{"formula": "ordered Mg₀.₅Zn₀.₅O", "sg": "C2/m", "case": "silver atom occupying a zinc lattice site (site 2 of 2), on 1 of 9 sublattice sites", "xc": "HSE06@PBE", "calculated largest energy gap near the Fermi level [eV]": 1.726, "calculated energy gap between occupied and unoccupied states [eV]": 1.192, "net μ_spin per cell [Bohr magnetons]": 1, "highest spin magnetic moment among all atomic sites [Bohr magnetons]": 0.370, "experiment": "Mg0.5Zn0.5O (alloy): band gap = 4.5 eV (film, metastable solid solution)"}
{"formula": "SnAg₂BaS₄", "sg": "I222", "xc": "r²SCAN", "calculated largest energy gap near the Fermi level [eV]": 0.828, "calculated energy gap between occupied and unoccupied states [eV]": 0.828, "experiment": "band gap = 1.77 eV (powder, UV-Vis-NIR diffuse reflectance)"}
{"formula": "AlGaMgO₄", "sg": "Imma", "case": "bismuth atom occupying a magnesium lattice site, on 1 of 4 sublattice sites", "xc": "HSE", "calculated largest energy gap near the Fermi level [eV]": 2.392, "calculated energy gap between occupied and unoccupied states [eV]": 0.170, "net μ_spin per cell [Bohr magnetons]": 0.999, "highest spin magnetic moment among all atomic sites [Bohr magnetons]": 0.344}
{"formula": "GaIn₅S₆", "case": "germanium atom occupying an indium lattice site (site 2 of 3) in a sheet, on 1 of 15 sublattice sites", "xc": "HSE", "calculated largest energy gap near the Fermi level [eV]": 2.098, "calculated energy gap between occupied and unoccupied states [eV]": 0.198, "highest spin magnetic moment among all atomic sites [Bohr magnetons]": 0.125}
{"formula": "ordered Hf₀.₅Zr₀.₅O₂", "sg": "P4̄m2", "xc": "HSE06@PBE", "calculated largest energy gap near the Fermi level [eV]": 6.318, "calculated energy gap between occupied and unoccupied states [eV]": 6.318}
{"formula": "CdS", "sg": "Imm2", "case": "As substituting for S, under +0.75% of biaxial strain in the (110) plane, 6.25% As", "xc": "PBE+D3", "calculated largest energy gap near the Fermi level [eV]": 0.823, "calculated energy gap between occupied and unoccupied states [eV]": 0.000, "experiment": "undoped CdS (P63mc): band gap = 2.42 eV"}
{"formula": "SnSrS₃", "sg": "Pnma", "xc": "HSE", "calculated largest energy gap near the Fermi level [eV]": 1.513, "calculated energy gap between occupied and unoccupied states [eV]": 1.513}
{"formula": "Hf2ZrTiO8", "sg": "Pmm2", "case": "N substituting for O (site 6 of 8), 6.25% N", "xc": "r²SCANh", "remark": "doubtful", "calculated largest energy gap near the Fermi level [eV]": 2.039}
{"formula": "chromic fluoride", "sg": "R3̄c", "case": "nickel atom occupying a chromium lattice site, on 1 of 8 sublattice sites", "xc": "PBEsol+U", "calculated largest energy gap near the Fermi level [eV]": 2.398, "calculated energy gap between occupied and unoccupied states [eV]": 0.000}
{"formula": "tetragonal perovskite lead(II) titanate", "case": "neutral hydrogen interstitial defect, 30-site supercell", "xc": "GGA-PBEsol", "calculated largest energy gap near the Fermi level [eV]": 1.904, "calculated energy gap between occupied and unoccupied states [eV]": 0.000}
{"formula": "PtTiSi", "sg": "F4̄3m", "case": "neutral lithium interstitial defect, 24-site supercell", "xc": "HSE", "calculated largest energy gap near the Fermi level [eV]": 1.611, "calculated energy gap between occupied and unoccupied states [eV]": 0.000}
{"formula": "ordered In₀.₅Ga₀.₂₅Al₀.₂₅P", "sg": "Cm", "xc": "r²SCAN", "calculated largest energy gap near the Fermi level [eV]": 1.585, "calculated energy gap between occupied and unoccupied states [eV]": 1.585, "experiment": "In0.5Ga0.25Al0.25P (alloy, F-43m): band gap = 2.25 eV (disordered alloy, at direct-indirect crossover composition)"}